Calculated properties

1. SeZn (R3m): BLYP mean atomic volume 25.0 Å³/atom; vs measured: SeZn (F-43m): volume = 22.55 Å³/atom (diffraction)
2. Ni2In3 (P-3m1), -1.6% uniaxial strain along [11-20]: LDA mean atomic volume 16.8 Å³/atom; vs measured: unstrained Ni2In3 (P-3m1): volume = 17.65 Å³/atom (diffraction)
3. Cs2H5KOZr (I4mm): MACE-MPA-0 (machine-learned potential) mean atomic volume 21.1 Å³/atom
4. BePbSn2Te4 (P2/m): HSE mean atomic volume 29.8 Å³/atom
5. AgLaSn (P6_3/mmc): r²SCAN mean atomic volume 27.2 Å³/atom
6. AgAl2CuO4 (P-6m2): rMS-RPBEl mean atomic volume 10.7 Å³/atom
7. L12 Al3Zr (Pm-3m), at 12 GPa: HISS mean atomic volume 15.5 Å³/atom; vs measured: Al3Zr (I4/mmm) at ambient pressure: volume = 17.26 Å³/atom (diffraction)
8. Ni5Ta (Cmmm): MACE-MPA-0 (machine-learned potential) mean atomic volume 11.9 Å³/atom